DFT results

Crystal  Space group  Theory  Volume after relaxation with a machine-learning interatomic potential instead of DFT [Å^3/atom]  Energy of formation ΔE_f from a machine-learned interatomic potential at the geometry optimized with that potential rather than DFT [eV/atom]  ML-potential decomposition energy (negative if stable, structure relaxed by the potential and not by DFT) [meV/atom]  experiment
CoAs  F-43m  a learned potential, on a structure that the potential relaxed and DFT didn't  17.76  0.181  519  CoAs (Cmcm): volume 13.43 Å³/atom (diffraction); CoAs (Pnma): formation enthalpy -40.6 kJ/mol (298.15 K)
orthorhombic Zn₃As₂O₈  Cmce, No. 64  a learned potential, on a structure that the potential relaxed and DFT didn't  10.78  -1.682  18  Zn3As2O8 (P21/c): volume 13.25 Å³/atom (diffraction)
monoclinic BaSO₃ (barium sulfite)  P2₁/m, No. 11  a learned potential, on a structure that the potential relaxed and DFT didn't  15.93  -2.486  85  formation enthalpy -281.9 kcal/mol (298 K)
cubic HfAs  Fm3̄m, No. 225  a learned potential, on a structure that the potential relaxed and DFT didn't  19.52  -1.103  81  -
tetragonal Sc₇Ru₈Zn₁₆  P4/mmm, No. 123  a learned potential, on a structure that the potential relaxed and DFT didn't  15.22  -0.316  63  -